| crystal | symmetry | system | expt. | theory | remark | result |
|---|---|---|---|---|---|---|
| MnSiN2 | I-42d | - | - | DFT-r2SCAN | - | site magnetic moment (max.) 3.79 μB; magnetization 0.00 T; energy of the lowest non-ferromagnetic order relative to the ferromagnetic state -351 meV per magnetic atom |
| tetragonal C1 La1 Mo4 N4 | P4/mmm, tetragonal | NM calculation | - | DFT-r2SCAN | - | bulk elastic modulus 236 GPa |
| orthorhombic Co2 Lu1 Si6 Zr1 | Cmcm, orthorhombic | NM calculation | - | DFT-r2SCAN | - | average volume per atom 15.2 Å³/atom |
| tetragonal Lu1 Sb1 Zr1 | I4/mmm, tetragonal | - | - | DFT-r2SCAN | - | average volume per atom 24.4 Å³/atom |
| orthorhombic In1 Zr2 | Cmmm, orthorhombic | - | - | DFT-r2SCAN | - | net spin moment 0.25 μ_B/atom |
| orthorhombic Pt5 Sn3 Sr4 | Amm2, orthorhombic | - | - | DFT-r2SCAN | - | net spin moment 0.00 μ_B/atom |
| rhombohedral Cu3 S3 Sb1 | R3c, rhombohedral | - | Cu3 S3 Sb1 (I-43m): volume 19.51 Å³/atom (diffraction) | DFT-HSE06 | - | average volume per atom 19.6 Å³/atom |
| Hf2TcRh | Fm-3m | - | - | DFT-r2SCAN | - | average volume per atom 17.0 Å³/atom |
| Tl2CrCl4 | Cmce | - | - | r2SCAN+rVV10 | the magnetic order is undecided | net spin moment 0.57 μ_B/atom |
| orthorhombic TiH (titanium monohydride) | Pnma, orthorhombic | - | - | DFT-PBEsol | - | net spin moment 0.00 μ_B/atom |
| Cs6Pd2Pt | P-6 | - | - | DFT-PBE | - | average volume per atom 44.6 Å³/atom |
| orthorhombic Hf1 O3 Rb2 | Cmcm, orthorhombic | - | - | DFT-HSE06 | - | theoretical direct band gap 5.08 eV |
| orthorhombic CoO(OH) (cobalt(III) oxyhydroxide) | Fdd2, orthorhombic | - | - | DFT-r2SCAN | - | net spin moment 0.00 μ_B/atom |
| hexagonal Ba1 S3 Ta1 | P6_3/mmc, hexagonal | - | density 5.8 g/cm³ (hexagonal, BaVS3 type) | DFT-r2SCAN | - | mass per unit volume 5.82 g/cm³; atomization energy per atom 5.53 eV per atom; density of states at the Fermi energy 0.23 per eV per atom |
| rhombohedral Ge1 Mn2 Ni1 O6 | R3, rhombohedral | - | - | r2SCAN+rVV10 | - | site magnetic moment (max.) 3.97 μB; energy of the lowest non-ferromagnetic order relative to the ferromagnetic state -77 meV per magnetic atom |
| orthorhombic Ge1 Hf2 Ir1 | Cmc2_1, orthorhombic | - | - | DFT-PBE | - | average volume per atom 18.7 Å³/atom |
| rhombohedral Ag1 Cl3 V1 | R-3, rhombohedral | - | - | r2SCAN+U | the magnetic order is undecided | site magnetic moment (max.) 2.52 μB; magnetization 0.31 T; energy of the lowest non-ferromagnetic order relative to the ferromagnetic state -0.1 meV per magnetic atom |
| orthorhombic Cs1 Mg4 P3 | Amm2, orthorhombic | - | - | HSEsol | - | average volume per atom 25.6 Å³/atom |
| Li2MgBr4 | Cmmm | - | - | DFT-r2SCAN | - | mass per unit volume 3.58 g/cm³; formation energy ΔEcp relative to the most competing phases 2 meV atom⁻¹; atomization energy per atom 3.18 eV per atom |
| trigonal Au2 Ba1 Ca1 Ge2 | P-3m1, trigonal | - | - | DFT-r2SCAN | - | net spin moment 0.14 μ_B/atom |
| Sr5La2Mn2O10 | I4/mmm | - | - | r2SCAN+U | - | mass per unit volume 5.50 g/cm³; formation energy ΔEcp relative to the most competing phases 102 meV atom⁻¹; density of states at the Fermi energy 0.05 per eV per atom |
| cubic Ce1 Si3 | Pm-3m, cubic | - | - | DFT-r2SCAN | - | formation energy -0.25 eV per atom |
| monoclinic Ac1 Nb1 O4 | P2/c, monoclinic | - | - | DFT-HSE06 | - | theoretical direct band gap 5.25 eV |
| TiTcSi | P-62m | - | - | DFT-r2SCAN | - | formation energy -0.90 eV per atom |